LaCmCl6 (P-6) by r2SCAN meta-GGA -> formation energy -2.66 eV per atom
Hf6InAl (P4/mmm), neutral Hf vacancy (next to 8 Hf and 4 In), 32-atom cell by r2SCAN meta-GGA -> mean outward shift of the defect site's first shell of neighbours -0.026 Å, largest shift of a host atom 0.040 Å
CoNi3Cu4 (R3m) by MACE-MPA-0 (machine-learned potential) -> shear modulus (Hill average) 71.69 GPa, Young's modulus (Hill average) 187.8 GPa, elastic constant C11 296.9 GPa, elastic constant C12 123.1 GPa, elastic constant C13 85.50 GPa, elastic constant C33 302.1 GPa
YUO4 (I41/amd) by HSE06 hybrid DFT -> largest spin moment on one atom 0.886 μB
LiScTl2F6 (Fm-3m), point defect V_Tl×, calculated in a cell of 40 atoms by HISS (remark: doubtful) -> net spin moment of the cell 1 μB
RbNaS (P4/nmm) by r2SCAN meta-GGA -> calculated band gap 3.00 eV
AuHgS (C2/m) by r2SCAN meta-GGA -> volume 25.0 Å³ per atom
WMo3Se8 (Cm) by MACE-MPA-0 (machine-learned potential) (remark: doubtful: it includes the strain energy of another functional's geometry) -> formation energy -0.64 eV per atom
Mg2Pb5S5Se2 (Cm) by HSE06 hybrid DFT -> calculated widest gap near the Fermi level 0.620 eV, calculated gap between filled and empty levels 0.620 eV
In12C2PN3 (P1) by PET-MAD-S 1.6 (machine-learned potential) -> formation energy 0.32 eV per atom
(10-10)-oriented Ba2Pt4InSn surface (P-3m1), d_slab = 4.0 Å by r2SCAN meta-GGA -> surface energy 1.10 J/m²
Pb2ZnSnTe4 (P4/mmm) by r2SCAN meta-GGA -> volume 31.8 Å³ per atom
V3TeSe5 (Cm) by r²SCAN+D3(BJ) -> calculated band gap 0.00 eV
ScTaRuFe (F-43m), (110) surface, 8.7 Å film by r²SCAN-L (remark: doubtful: it includes the strain energy of another functional's geometry) -> surface energy 2.32 J/m²
NiSe, (110)-oriented slab, around 9 angstroms thick, outermost selenium swapped out for sulfur by HSE06 hybrid DFT -> density of states within about 0.2 eV of the Fermi level 0.601 states/eV per atom
Mo2Se3Te (Pm), 2D sheet, layer number N = 1 by HSE06+D3(BJ) -> calculated band gap 0.28 eV; vs lab value: Mo2Se3Te (alloy, P63/mmc): optical gap = 1.42 eV (1 layer, photoluminescence peak)
B2 BaTe by HSE06 hybrid DFT -> calculated band gap 1.48 eV
Ti3Sn (Pm-3m), Zr substituting for Sn, 1 in 8 by HSE06 hybrid DFT -> density of states within about 0.4 eV of the Fermi level 0.870 states/eV per atom
Ti2IrO5 (C2/m), neutral Ti vacancy (site 2 of 2), 48-atom cell, from the pure elements by PET-OMat-S (machine-learned potential) -> formation energy 2.09 eV
(110)-oriented Sc4Ru3Si surface (P4/mmm), d_slab = 11.4 Å by SG4 -> density of states within about 0.2 eV of the Fermi level 0.624 states/eV per atom
(100)-oriented AgCuS surface (Pnma), d_slab = 15.9 Å by DFT (PBEsol) -> calculated band gap 0.35 eV; vs lab value: bulk AgCuS (room-temperature orthorhombic (beta), Cmc21): band gap = 1.25 eV (powder, 300 K, diffuse reflectance)
(110)-oriented IrRh surface (Pmmn), d_slab = 11.0 Å by r2SCAN meta-GGA -> calculated band gap 0.00 eV
HfRuPtSi2 (I-4m2), point defect Co_Pt, on 1 of 5 sublattice sites by HISS -> density of states within about 0.4 eV of the Fermi level 0.261 states/eV per atom
Y2Sc2GeBiTe2 (P2/m) by PET-MAD-S 1.6 (machine-learned potential) -> bulk modulus 58 GPa